Relaxed structures from a DFT study of La on C's site in SiC (F-43m)

They can include metastable forms and reference structures, such as a clean host or a free molecule. Learned potentials proposed many of the starting structures, and made any amorphous part.

A periodic cell (C35LaSi36, charge -1), relaxed in r2SCAN with forces of up to 0.10 eV/Å left:
72
Lattice="0 -4.3567 8.7134 8.7134 0 4.3567 -4.3567 8.7134 0" pbc="T T T"
C -1.129 3.318 1.022
La 1.379 1.398 1.759
Si -2.221 4.394 2.2
Si 0.049 6.501 2.192
Si 2.739 -0.561 2.675
Si -0.586 2.729 2.682
C 3.281 5.428 3.245
C 1.07 -1.113 3.298
C -1.125 1.051 3.294
C 3.349 1.104 3.33
C 1.093 3.353 3.328
C -1.097 5.461 3.277
C 1.155 7.601 3.261
Si 6.534 2.173 4.337
Si 4.365 4.36 4.342
Si 2.202 6.507 4.341
Si 0.003 0.017 4.357
Si 4.411 -0.045 4.38
Si 2.191 2.206 4.396
Si -0.044 4.38 4.398
Si -2.166 6.513 4.402
C 1.091 1.118 5.418
C 3.287 3.284 5.442
C 1.112 5.449 5.428
C 5.429 5.474 5.435
C 3.232 7.579 5.438
C 3.279 -1.094 5.479
C 5.476 1.093 5.46
C -1.105 3.256 5.484
C -3.279 5.425 5.463
Si -0.024 -2.176 6.509
Si 2.192 0.043 6.492
Si 6.547 -0.012 6.524
Si -0.009 2.184 6.537
Si 4.359 2.186 6.533
Si -2.189 4.33 6.541
Si 2.188 4.368 6.527
Si 0.051 6.535 6.502
Si 4.343 6.543 6.524
C 1.051 -1.009 7.508
C -1.003 5.397 7.512
C 5.451 -1.089 7.612
C -1.097 1.086 7.606
C 3.271 1.094 7.606
C -3.276 3.228 7.588
C 1.106 3.259 7.605
C 5.385 3.286 7.622
C 3.262 5.458 7.622
Si 2.37 -1.999 8.329
Si 6.53 -2.168 8.695
Si -0.001 0.011 8.682
Si 4.359 -0.006 8.686
Si -2.187 2.178 8.69
Si 2.189 2.179 8.69
Si 6.506 2.207 8.72
Si 0.017 4.35 8.677
Si 4.331 4.358 8.708
C -1.029 3.221 9.738
C 5.436 -3.28 9.773
C 3.272 -1.102 9.766
C 7.614 -1.083 9.78
C 1.107 1.063 9.774
C 5.424 1.079 9.789
C 3.258 3.258 9.793
Si 4.394 -2.179 10.868
Si 2.184 0.018 10.871
Si 6.528 0.006 10.871
Si 4.354 2.167 10.872
Si 2.174 4.343 10.867
C 7.573 -3.256 11.916
C 5.446 -1.086 11.967
Si 4.271 4.31 12.978

A periodic cell (C35LaSi36, charge +4, atomic moments summing to 0.6 μB), relaxed in r2SCAN with forces of up to 0.26 eV/Å left:
72
Lattice="0 -4.3567 8.7134 8.7134 0 4.3567 -4.3567 8.7134 0" pbc="T T T"
C -1.125 3.285 1.04
La 1.473 1.312 1.341
Si -2.262 4.405 2.173
Si 0.056 6.475 2.177
Si -0.52 2.668 2.629
Si 2.685 -0.597 2.73
C 1.107 3.253 3.246
C 1.031 -1.123 3.303
C -1.102 1.075 3.271
C 3.282 1.084 3.275
C -1.106 5.427 3.262
C 3.259 5.424 3.252
C 1.106 7.607 3.261
Si 6.505 2.17 4.341
Si 4.342 4.343 4.34
Si 2.164 6.492 4.337
Si -0.02 0 4.382
Si 4.416 -0.021 4.401
Si 2.181 2.184 4.384
Si -0.028 4.375 4.407
Si -2.209 6.471 4.425
C 1.059 1.119 5.421
C 3.264 3.265 5.433
C 1.098 5.416 5.438
C 5.411 5.46 5.425
C 3.252 -1.102 5.462
C 5.453 1.097 5.458
C -1.106 3.265 5.465
C -3.297 5.413 5.467
C 3.227 7.588 5.455
Si -0.026 -2.184 6.509
Si 6.529 0.004 6.522
Si 2.157 0.077 6.474
Si 4.347 2.189 6.523
Si -2.207 4.341 6.534
Si 2.184 4.335 6.544
Si 0.066 6.533 6.495
Si 4.328 6.513 6.533
Si -0.019 2.187 6.55
C 1.036 -1.059 7.578
C 5.47 -1.09 7.613
C -1.106 1.091 7.62
C 3.261 1.096 7.608
C -3.275 3.222 7.589
C 1.08 3.259 7.617
C 5.422 3.266 7.618
C -1.089 5.403 7.617
C 3.258 5.435 7.62
Si 2.654 -1.674 8.122
Si 6.546 -2.182 8.702
Si -0.018 0.028 8.694
Si 4.412 0.047 8.674
Si -2.2 2.159 8.705
Si 2.175 2.184 8.695
Si 0.024 4.347 8.708
Si 4.327 4.346 8.71
Si 6.472 2.205 8.765
C 5.44 -3.272 9.778
C 3.281 -1.093 9.77
C 7.61 -1.091 9.799
C 1.097 1.069 9.774
C 5.44 1.073 9.808
C -1.089 3.255 9.779
C 3.254 3.253 9.791
Si 2.152 4.341 10.847
Si 4.41 -2.185 10.875
Si 2.182 0.025 10.866
Si 6.535 -0.01 10.896
Si 4.329 2.146 10.858
C 7.573 -3.253 11.937
C 5.436 -1.092 11.975
Si 4.108 4.128 12.827

A periodic cell (C35LaSi36, charge +3, net moment 2 μB), relaxed in HSE06 with forces of up to 0.29 eV/Å left:
72
Lattice="0 -4.3567 8.7134 8.7134 0 4.3567 -4.3567 8.7134 0" pbc="T T T"
C -1.178 3.337 1.044
La 1.742 1.206 1.242
Si -2.252 4.398 2.181
Si 0.057 6.463 2.187
Si -0.374 2.431 2.398
Si 2.681 -0.603 2.795
C 1.087 3.241 3.215
C 1.029 -1.149 3.338
C -1.157 1.07 3.318
C 3.312 1.081 3.297
C -1.109 5.422 3.274
C 3.25 5.424 3.251
C 1.106 7.605 3.27
Si 6.493 2.19 4.345
Si 4.332 4.355 4.349
Si 2.159 6.488 4.343
Si -0.03 0.004 4.382
Si 4.429 -0.01 4.411
Si 2.172 2.191 4.358
Si -0.024 4.339 4.365
Si -2.217 6.441 4.446
C 1.051 1.138 5.404
C 3.254 3.267 5.43
C 1.087 5.405 5.42
C 5.399 5.464 5.445
C 3.246 -1.096 5.455
C 5.458 1.105 5.47
C -1.111 3.272 5.454
C -3.311 5.401 5.49
C 3.212 7.585 5.466
Si -0.037 -2.177 6.516
Si 6.52 0.001 6.539
Si 2.146 0.099 6.453
Si -0.032 2.195 6.54
Si 4.348 2.201 6.527
Si -2.206 4.337 6.543
Si 2.171 4.339 6.538
Si 0.063 6.522 6.487
Si 4.324 6.517 6.544
C 1.026 -1.025 7.55
C 5.456 -1.094 7.612
C -1.115 1.106 7.623
C 3.257 1.11 7.603
C -3.285 3.246 7.629
C 1.069 3.26 7.62
C 5.422 3.275 7.628
C -1.082 5.423 7.612
C 3.246 5.433 7.625
Si 2.661 -1.616 8.075
Si 6.536 -2.177 8.702
Si -0.029 0.03 8.695
Si 4.415 0.064 8.68
Si -2.208 2.162 8.732
Si 2.168 2.185 8.697
Si 0.023 4.346 8.718
Si 4.321 4.343 8.715
Si 6.484 2.204 8.753
C 3.302 -1.071 9.746
C 5.44 -3.271 9.783
C 7.595 -1.085 9.804
C 1.095 1.064 9.774
C 5.436 1.102 9.819
C -1.077 3.241 9.827
C 3.246 3.254 9.801
Si 4.413 -2.175 10.874
Si 2.18 0.01 10.853
Si 6.522 0.007 10.898
Si 4.325 2.16 10.878
Si 2.148 4.343 10.86
C 7.56 -3.243 11.948
C 5.422 -1.078 11.975
Si 4.098 4.171 12.879

A periodic cell (C35LaSi36, charge +5), relaxed in DD-RSH-CAM:
72
Lattice="0 -4.3567 8.7134 8.7134 0 4.3567 -4.3567 8.7134 0" pbc="T T T"
C -1.114 3.288 1.046
La 1.353 0.991 1.155
Si -2.254 4.402 2.183
Si 0.059 6.469 2.178
Si -0.453 2.633 2.586
Si 2.729 -0.578 2.765
C 1.112 3.257 3.249
C 1.057 -1.105 3.289
C -1.089 1.087 3.271
C 3.277 1.104 3.266
C -1.097 5.426 3.267
C 3.258 5.424 3.255
C 1.105 7.619 3.267
Si 4.342 4.338 4.346
Si 2.143 6.473 4.339
Si -0.002 0.011 4.387
Si 4.425 0.005 4.416
Si 2.181 2.188 4.376
Si 6.495 2.188 4.351
Si -0.02 4.378 4.408
Si -2.195 6.466 4.43
C 1.065 1.128 5.426
C 3.262 3.266 5.439
C 5.416 5.453 5.429
C 3.261 -1.09 5.457
C 5.457 1.115 5.467
C -1.104 3.275 5.47
C -3.298 5.421 5.467
C 1.101 5.424 5.455
C 3.264 7.629 5.476
Si -0.014 -2.17 6.501
Si 6.521 0.025 6.535
Si 2.168 0.086 6.471
Si 4.346 2.198 6.534
Si -2.202 4.359 6.527
Si 4.35 6.507 6.543
Si 0.063 6.552 6.502
Si -0.015 2.193 6.553
Si 2.191 4.337 6.551
C 1.044 -1.057 7.582
C 5.469 -1.077 7.618
C -1.102 1.098 7.625
C 3.265 1.097 7.618
C -3.27 3.276 7.646
C 1.08 3.267 7.623
C 5.43 3.271 7.627
C -1.103 5.425 7.635
C 3.263 5.445 7.621
Si 2.638 -1.663 8.174
Si 6.554 -2.167 8.699
Si -0.008 0.034 8.7
Si 4.412 0.053 8.687
Si -2.192 2.146 8.722
Si 2.173 2.185 8.694
Si 0.03 4.355 8.708
Si 4.333 4.354 8.706
Si 6.483 2.214 8.766
C 5.44 -3.251 9.772
C 3.266 -1.106 9.792
C 7.618 -1.08 9.797
C 1.102 1.073 9.777
C 5.455 1.083 9.82
C -1.093 3.268 9.792
C 3.257 3.261 9.793
Si 4.323 2.131 10.846
Si 2.126 4.352 10.82
Si 4.395 -2.179 10.879
Si 2.175 0.011 10.865
Si 6.544 -0.011 10.907
C 7.593 -3.232 11.963
C 5.435 -1.089 11.973
Si 3.883 3.945 12.634

A periodic cell (C35LaSi36, charge +4, net moment 1 μB), relaxed in DD-RSH-CAM:
72
Lattice="0 -4.3567 8.7134 8.7134 0 4.3567 -4.3567 8.7134 0" pbc="T T T"
C -1.131 3.295 1.04
La 1.46 1.319 1.387
Si -2.267 4.413 2.168
Si 0.063 6.471 2.17
Si -0.534 2.675 2.63
Si 2.686 -0.601 2.723
C 1.097 3.257 3.244
C 1.035 -1.123 3.304
C -1.103 1.08 3.275
C 3.279 1.076 3.274
C -1.103 5.431 3.259
C 3.258 5.424 3.25
C 1.105 7.606 3.26
Si 6.502 2.172 4.341
Si 4.339 4.343 4.339
Si 2.163 6.494 4.335
Si -0.016 0.003 4.384
Si 4.419 -0.019 4.403
Si 2.179 2.186 4.384
Si -0.023 4.379 4.407
Si -2.208 6.465 4.431
C 1.06 1.122 5.422
C 3.264 3.264 5.433
C 1.102 5.418 5.435
C 5.406 5.463 5.423
C 3.256 -1.101 5.46
C 5.455 1.1 5.458
C -1.105 3.267 5.462
C -3.299 5.409 5.47
C 3.226 7.591 5.456
Si -0.026 -2.186 6.507
Si 6.528 0.007 6.523
Si 2.162 0.08 6.469
Si -0.02 2.189 6.549
Si 4.35 2.188 6.524
Si -2.206 4.34 6.534
Si 2.184 4.336 6.542
Si 0.071 6.533 6.49
Si 4.329 6.517 6.533
C 1.039 -1.059 7.573
C 5.467 -1.088 7.611
C -1.105 1.089 7.618
C 3.264 1.095 7.608
C -3.272 3.224 7.596
C 1.08 3.26 7.616
C 5.426 3.267 7.619
C -1.084 5.409 7.611
C 3.259 5.435 7.617
Si 2.645 -1.684 8.126
Si 6.546 -2.181 8.699
Si -0.013 0.029 8.693
Si 4.411 0.045 8.676
Si -2.198 2.157 8.706
Si 2.177 2.184 8.691
Si 0.026 4.346 8.707
Si 4.328 4.346 8.709
Si 6.47 2.199 8.771
C 5.443 -3.273 9.775
C 3.274 -1.103 9.766
C 7.61 -1.09 9.796
C 1.103 1.066 9.771
C 5.439 1.07 9.813
C -1.081 3.246 9.78
C 3.256 3.25 9.791
Si 2.152 4.339 10.846
Si 4.408 -2.192 10.873
Si 2.182 0.025 10.863
Si 6.535 -0.014 10.897
Si 4.329 2.147 10.861
C 7.574 -3.253 11.941
C 5.431 -1.094 11.972
Si 4.104 4.126 12.827

A periodic cell (C35LaSi36, charge +3), relaxed in DD-RSH-CAM with forces of up to 0.18 eV/Å left:
72
Lattice="0 -4.3567 8.7134 8.7134 0 4.3567 -4.3567 8.7134 0" pbc="T T T"
C -1.184 3.328 1.047
Si -0.315 2.247 2.226
Si -2.248 4.383 2.183
Si 0.066 6.448 2.197
Si 2.69 -0.616 2.84
C 1.07 3.184 3.158
C 1.023 -1.153 3.339
C -1.178 1.073 3.322
C 3.329 1.082 3.299
C -1.114 5.412 3.274
C 3.242 5.425 3.253
C 1.106 7.604 3.274
Si 2.163 2.181 4.334
Si 6.474 2.211 4.342
Si -0.034 4.303 4.333
Si 2.153 6.482 4.342
Si 4.032 8.656 4.298
Si -0.042 0.009 4.373
Si 4.438 -0.004 4.413
Si 4.325 4.364 4.351
Si -2.225 6.428 4.448
C 3.24 -1.096 5.445
C 1.042 1.141 5.394
C 3.247 3.261 5.417
C 1.088 5.385 5.394
C 5.455 1.109 5.477
C -1.123 3.274 5.464
C -3.324 5.404 5.497
C 5.396 5.463 5.453
C 3.174 7.577 5.489
Si 2.136 0.106 6.443
Si -0.049 -2.169 6.521
Si -0.036 2.195 6.538
Si 4.34 2.203 6.525
Si 2.174 4.335 6.525
Si 0.07 6.516 6.471
Si 4.315 6.518 6.546
Si 6.497 -0.005 6.564
Si -2.211 4.356 6.553
C 1.021 -1.02 7.547
C 5.439 -1.095 7.627
C -1.122 1.122 7.632
C 3.254 1.108 7.604
C 1.084 3.249 7.61
C 5.413 3.277 7.629
C -1.046 5.44 7.587
C 3.237 5.432 7.626
C -3.31 3.348 7.732
Si 2.679 -1.573 8.05
Si 6.532 -2.172 8.704
Si -0.037 0.027 8.703
Si 4.42 0.085 8.704
Si 2.173 2.178 8.706
Si 6.483 2.212 8.748
Si 0.067 4.333 8.704
Si 4.315 4.343 8.717
Si -2.212 2.176 8.757
C 3.316 -1.061 9.744
La 1.98 -3.283 9.813
C 5.44 -3.269 9.786
C 7.586 -1.075 9.806
C 1.098 1.056 9.776
C 5.43 1.14 9.848
C 3.242 3.262 9.811
C -1.039 3.222 9.852
Si 2.174 -0.012 10.846
Si 4.43 -2.159 10.88
Si 6.518 0.027 10.902
Si 4.315 2.199 10.919
Si 2.143 4.345 10.866
C 7.525 -3.224 11.939
C 5.417 -1.056 11.977

A periodic cell (C35LaSi36, charge +2, net moment 1 μB), relaxed in DD-RSH-CAM:
72
Lattice="0 -4.3567 8.7134 8.7134 0 4.3567 -4.3567 8.7134 0" pbc="T T T"
C -1.153 3.351 1.025
La 1.196 1.169 1.9
Si 0.109 6.455 2.148
Si -2.269 4.451 2.15
Si 2.787 -0.644 2.689
Si -0.58 2.825 2.67
C 3.272 5.437 3.249
C 1.094 -1.108 3.32
C 3.338 1.045 3.328
C -1.105 1.145 3.304
C 1.103 3.325 3.323
C -1.081 5.452 3.251
C 1.134 7.61 3.259
Si 6.522 2.192 4.332
Si 4.354 4.362 4.333
Si 2.215 6.537 4.347
Si 0.003 0.03 4.406
Si 4.454 -0.02 4.43
Si 2.21 2.192 4.419
Si 0.015 4.419 4.434
Si -2.171 6.493 4.438
C 1.101 1.116 5.441
C 3.295 3.284 5.448
C 5.407 5.502 5.414
C 3.286 7.666 5.442
C 3.292 -1.092 5.472
C 5.487 1.12 5.47
C -1.084 3.273 5.457
C -3.277 5.426 5.468
C 1.136 5.477 5.45
Si -0.019 -2.158 6.501
Si 2.197 0.037 6.507
Si 6.553 0.036 6.542
Si 0.003 2.193 6.54
Si 4.368 2.192 6.542
Si -2.171 4.344 6.529
Si 2.201 4.369 6.538
Si 0.056 6.55 6.526
Si 4.35 6.559 6.529
C 1.059 -1.026 7.528
C -1.025 5.419 7.545
C 5.469 -1.07 7.615
C -1.094 1.092 7.599
C 3.282 1.09 7.611
C -3.253 3.226 7.565
C 1.11 3.267 7.606
C 5.429 3.294 7.621
C 3.275 5.47 7.617
Si 2.274 -2.072 8.417
Si 6.539 -2.165 8.695
Si 0.003 0.022 8.671
Si 4.352 -0.017 8.691
Si -2.179 2.174 8.682
Si 2.201 2.181 8.684
Si 0.026 4.356 8.678
Si 4.343 4.372 8.71
Si 6.468 2.202 8.777
C -1.014 3.202 9.743
C 5.442 -3.272 9.765
C 3.241 -1.149 9.783
C 7.612 -1.074 9.78
C 1.138 1.045 9.759
C 5.414 1.065 9.8
C 3.266 3.265 9.785
Si 2.165 4.356 10.846
Si 4.383 -2.207 10.872
Si 2.197 -0.001 10.873
Si 6.527 -0.001 10.882
Si 4.343 2.159 10.862
C 7.566 -3.232 11.906
C 5.43 -1.091 11.963
Si 4.257 4.289 12.843

A periodic cell (C35LaSi36, net moment 1 μB), relaxed in DD-RSH-CAM with forces of up to 0.27 eV/Å left:
72
Lattice="0 -4.3567 8.7134 8.7134 0 4.3567 -4.3567 8.7134 0" pbc="T T T"
C -1.14 3.337 1.021
La 1.364 1.348 1.799
Si -2.248 4.426 2.173
Si 0.076 6.477 2.17
Si 2.759 -0.596 2.682
Si -0.587 2.764 2.671
C 3.275 5.429 3.244
C 1.077 -1.107 3.293
C -1.105 1.086 3.283
C 3.353 1.077 3.336
C 1.091 3.349 3.327
C -1.094 5.458 3.262
C 1.143 7.601 3.258
Si 6.535 2.177 4.335
Si 4.36 4.36 4.335
Si 2.199 6.509 4.342
Si 0.011 0.026 4.363
Si 4.435 -0.038 4.405
Si 2.199 2.205 4.4
Si -0.028 4.399 4.416
Si -2.174 6.504 4.413
C 1.096 1.122 5.422
C 3.29 3.284 5.444
C 1.11 5.453 5.436
C 5.415 5.488 5.424
C 3.223 7.585 5.438
C 3.281 -1.096 5.474
C 5.484 1.102 5.466
C -1.104 3.259 5.467
C -3.28 5.425 5.463
Si -0.025 -2.171 6.508
Si 2.192 0.046 6.49
Si 6.552 -0.001 6.528
Si -0.006 2.188 6.534
Si 4.364 2.187 6.534
Si -2.191 4.332 6.541
Si 2.191 4.367 6.529
Si 0.05 6.537 6.514
Si 4.335 6.552 6.52
C 1.051 -1.003 7.504
C -1.014 5.403 7.524
C 5.454 -1.085 7.614
C -1.099 1.092 7.599
C 3.275 1.092 7.606
C -3.277 3.226 7.581
C 1.106 3.261 7.603
C 5.407 3.287 7.618
C 3.267 5.458 7.619
Si 2.32 -2.024 8.354
Si 6.535 -2.168 8.694
Si -0.002 0.02 8.671
Si 4.352 -0.016 8.686
Si -2.189 2.181 8.684
Si 2.193 2.18 8.685
Si 6.486 2.195 8.742
Si 0.02 4.351 8.677
Si 4.335 4.362 8.708
C -1.024 3.211 9.739
C 5.44 -3.28 9.771
C 3.255 -1.128 9.773
C 7.617 -1.078 9.773
C 1.122 1.055 9.765
C 5.416 1.068 9.79
C 3.261 3.259 9.787
Si 4.392 -2.193 10.875
Si 2.19 0.01 10.875
Si 6.53 0.001 10.872
Si 4.348 2.165 10.871
Si 2.176 4.347 10.863
C 7.573 -3.251 11.916
C 5.444 -1.089 11.965
Si 4.265 4.302 12.969

A periodic cell (C35LaSi36, charge -1), relaxed in DD-RSH-CAM with forces of up to 0.31 eV/Å left:
72
Lattice="0 -4.3567 8.7134 8.7134 0 4.3567 -4.3567 8.7134 0" pbc="T T T"
C -1.146 3.323 1.095
Si -0.078 2.263 2.244
Si 2.163 4.345 2.19
Si -2.202 4.375 2.199
Si 0.018 6.49 2.216
Si 2.648 -0.451 2.728
C 1.043 -1.132 3.343
C -1.122 1.118 3.328
C 3.315 1.158 3.321
C 1.075 3.313 3.307
C -1.098 5.417 3.299
C 3.241 5.415 3.274
C 1.082 7.624 3.279
Si -0.02 0.031 4.377
Si 4.397 0.011 4.402
Si -2.196 2.206 4.388
Si 2.165 2.225 4.36
Si 6.524 2.212 4.373
Si -0.009 4.362 4.395
Si 4.335 4.364 4.362
Si -2.172 6.506 4.412
Si 2.154 6.507 4.362
C 1.085 1.133 5.431
C 3.267 -1.07 5.458
C 5.467 1.111 5.483
C -1.099 3.275 5.467
C 3.261 3.288 5.461
C -3.291 5.437 5.479
C 1.075 5.454 5.465
C 5.414 5.459 5.467
C 3.221 7.598 5.504
Si -0.019 -2.163 6.529
Si 4.383 -2.138 6.535
Si 2.179 0.056 6.502
Si -0.016 2.193 6.539
Si 4.356 2.21 6.547
Si -2.201 4.354 6.514
Si 2.168 4.373 6.545
Si 6.553 0.035 6.569
Si 4.342 6.54 6.555
C 5.468 -1.065 7.63
C 1.031 -1.014 7.56
C -1.096 1.097 7.626
C 3.263 1.124 7.621
C -3.282 3.198 7.575
C 1.07 3.273 7.621
C 5.434 3.288 7.641
C -1.061 5.455 7.582
C 3.252 5.457 7.642
Si 2.568 -1.682 8.309
Si 6.531 -2.154 8.72
Si -0.025 0.011 8.728
Si 4.395 0.057 8.705
Si -2.199 2.134 8.727
Si 2.156 2.186 8.707
Si 0.018 4.364 8.716
Si 4.334 4.363 8.718
La 1.504 -3.755 9.372
C 5.41 -3.25 9.79
C 7.607 -1.07 9.812
C 3.334 -1.007 9.837
C 1.092 1.069 9.805
C 5.441 1.122 9.806
C -1.041 3.204 9.819
C 3.23 3.273 9.767
Si 4.366 -2.151 10.891
Si 6.519 0.019 10.895
Si 4.3 2.157 10.866
Si 2.128 4.347 10.852
C 7.554 -3.212 11.932
C 5.437 -1.068 11.99
Si 3.808 3.897 12.594

A periodic cell (C35LaSi36, charge +1, net moment 2 μB), relaxed in DD-RSH-CAM with forces of up to 0.17 eV/Å left:
72
Lattice="0 -4.3567 8.7134 8.7134 0 4.3567 -4.3567 8.7134 0" pbc="T T T"
C -1.146 3.338 1.019
La 1.153 1.14 1.893
Si -2.254 4.431 2.169
Si 0.089 6.471 2.166
Si 2.796 -0.612 2.688
Si -0.601 2.803 2.682
C 3.272 5.43 3.244
C 1.099 -1.115 3.314
C -1.114 1.108 3.306
C 3.332 1.08 3.318
C 1.097 3.321 3.311
C -1.081 5.45 3.261
C 1.15 7.613 3.257
Si 6.522 2.188 4.331
Si 4.358 4.36 4.331
Si 2.218 6.533 4.34
Si 0.003 0.018 4.399
Si 4.433 -0.029 4.404
Si 2.202 2.201 4.404
Si 0.001 4.406 4.417
Si -2.157 6.502 4.423
C 1.099 1.115 5.435
C 3.29 3.285 5.441
C 1.131 5.475 5.441
C 5.417 5.49 5.42
C 3.289 7.661 5.433
C 3.292 -1.092 5.479
C 5.479 1.109 5.46
C -1.088 3.272 5.467
C -3.273 5.429 5.46
Si -0.016 -2.162 6.498
Si 2.196 0.035 6.503
Si 6.546 0.025 6.533
Si 0.001 2.193 6.537
Si 4.363 2.19 6.534
Si -2.175 4.343 6.528
Si 2.199 4.371 6.531
Si 0.054 6.547 6.521
Si 4.357 6.557 6.522
C 1.061 -1.027 7.527
C -1.025 5.418 7.54
C 5.464 -1.075 7.612
C -1.095 1.092 7.598
C 3.278 1.091 7.606
C -3.259 3.217 7.555
C 1.111 3.268 7.604
C 5.404 3.293 7.619
C 3.274 5.472 7.612
Si 2.266 -2.087 8.427
Si 6.536 -2.164 8.69
Si 0.001 0.017 8.674
Si 4.356 -0.01 8.685
Si -2.182 2.175 8.682
Si 2.194 2.178 8.685
Si 0.019 4.354 8.675
Si 4.337 4.372 8.707
Si 6.484 2.212 8.751
C -1.021 3.207 9.736
C 5.437 -3.272 9.761
C 3.248 -1.137 9.773
C 7.613 -1.08 9.779
C 1.125 1.052 9.766
C 5.421 1.071 9.79
C 3.262 3.263 9.782
Si 2.163 4.353 10.841
Si 4.378 -2.195 10.864
Si 2.19 -0.006 10.866
Si 6.528 0.002 10.876
Si 4.341 2.152 10.854
C 7.562 -3.233 11.894
C 5.436 -1.089 11.958
Si 4.26 4.294 12.827

A periodic cell (C35LaSi36, charge +1), relaxed in DD-RSH-CAM with forces of up to 0.21 eV/Å left:
72
Lattice="0 -4.3567 8.7134 8.7134 0 4.3567 -4.3567 8.7134 0" pbc="T T T"
C -1.153 3.353 1.02
La 1.351 1.323 1.826
Si 0.092 6.46 2.149
Si -2.262 4.444 2.153
Si -0.568 2.785 2.649
Si 2.751 -0.629 2.68
C 3.269 5.433 3.242
C 1.072 -1.105 3.296
C 3.361 1.04 3.339
C -1.098 1.124 3.277
C 1.098 3.346 3.325
C -1.093 5.458 3.253
C 1.128 7.597 3.255
Si 6.534 2.181 4.331
Si 4.353 4.36 4.328
Si 2.196 6.513 4.346
Si 0.011 0.04 4.368
Si 4.455 -0.033 4.427
Si 2.205 2.191 4.402
Si -0.011 4.405 4.424
Si -2.186 6.497 4.426
C 1.098 1.125 5.426
C 3.29 3.28 5.441
C 1.112 5.452 5.441
C 5.404 5.492 5.417
C 3.219 7.592 5.445
C 3.283 -1.099 5.467
C 5.488 1.111 5.469
C -1.103 3.266 5.458
C -3.285 5.427 5.466
Si -0.03 -2.165 6.509
Si 2.192 0.049 6.49
Si 6.554 0.011 6.534
Si -0.007 2.188 6.532
Si 4.367 2.188 6.534
Si -2.195 4.334 6.541
Si 2.194 4.362 6.531
Si 0.05 6.536 6.52
Si 4.329 6.551 6.52
C 1.05 -1.002 7.504
C -1.023 5.406 7.532
C 5.46 -1.084 7.613
C -1.101 1.094 7.598
C 3.28 1.092 7.604
C -3.278 3.228 7.583
C 1.102 3.261 7.601
C 5.425 3.289 7.615
C 3.268 5.455 7.619
Si 2.312 -2.017 8.36
Si 6.538 -2.169 8.695
Si 0 0.025 8.664
Si 4.353 -0.02 8.682
Si -2.194 2.177 8.68
Si 2.198 2.181 8.679
Si 0.021 4.351 8.677
Si 4.337 4.363 8.71
Si 6.47 2.194 8.763
C -1.024 3.202 9.743
C 5.443 -3.283 9.767
C 3.256 -1.139 9.777
C 7.618 -1.073 9.768
C 1.132 1.051 9.757
C 5.414 1.064 9.791
C 3.262 3.259 9.786
Si 4.396 -2.207 10.876
Si 2.197 0.008 10.871
Si 6.53 -0.002 10.872
Si 4.347 2.167 10.872
Si 2.175 4.351 10.862
C 7.575 -3.25 11.921
C 5.438 -1.091 11.963
Si 4.261 4.298 12.971

A periodic cell (C35LaSi36, charge +3, net moment 2 μB), relaxed in DD-RSH-CAM with forces of up to 0.30 eV/Å left:
72
Lattice="0 -4.3567 8.7134 8.7134 0 4.3567 -4.3567 8.7134 0" pbc="T T T"
C -1.178 3.337 1.042
La 1.732 1.214 1.249
Si -2.253 4.398 2.18
Si 0.057 6.463 2.186
Si -0.381 2.438 2.405
Si 2.68 -0.604 2.794
C 1.089 3.242 3.215
C 1.027 -1.15 3.338
C -1.157 1.068 3.318
C 3.312 1.081 3.298
C -1.11 5.423 3.273
C 3.251 5.424 3.251
C 1.106 7.605 3.269
Si 6.494 2.189 4.346
Si 4.333 4.354 4.348
Si 2.16 6.488 4.343
Si -0.029 0.004 4.383
Si 4.429 -0.01 4.411
Si 2.173 2.191 4.359
Si -0.025 4.34 4.365
Si -2.217 6.441 4.446
C 1.051 1.139 5.404
C 3.254 3.267 5.431
C 1.087 5.405 5.419
C 5.399 5.464 5.444
C 3.245 -1.096 5.455
C 5.458 1.105 5.471
C -1.111 3.272 5.454
C -3.311 5.401 5.49
C 3.214 7.585 5.467
Si -0.036 -2.177 6.516
Si 6.521 0.001 6.539
Si 2.146 0.1 6.453
Si -0.032 2.196 6.541
Si 4.348 2.201 6.528
Si -2.206 4.337 6.542
Si 2.171 4.339 6.538
Si 0.063 6.521 6.487
Si 4.324 6.516 6.544
C 1.025 -1.025 7.549
C 5.457 -1.094 7.611
C -1.115 1.106 7.623
C 3.256 1.11 7.603
C -3.283 3.242 7.626
C 1.069 3.261 7.62
C 5.422 3.275 7.628
C -1.084 5.422 7.612
C 3.247 5.433 7.624
Si 2.661 -1.615 8.074
Si 6.536 -2.177 8.701
Si -0.028 0.031 8.695
Si 4.416 0.063 8.68
Si -2.208 2.161 8.731
Si 2.168 2.186 8.697
Si 0.023 4.347 8.718
Si 4.322 4.342 8.714
Si 6.483 2.204 8.753
C 3.302 -1.071 9.747
C 5.441 -3.272 9.783
C 7.596 -1.086 9.804
C 1.095 1.065 9.774
C 5.436 1.1 9.819
C -1.079 3.242 9.824
C 3.246 3.254 9.801
Si 4.414 -2.176 10.874
Si 2.18 0.011 10.853
Si 6.523 0.006 10.898
Si 4.325 2.158 10.877
Si 2.149 4.343 10.86
C 7.562 -3.243 11.948
C 5.423 -1.078 11.976
Si 4.101 4.167 12.876
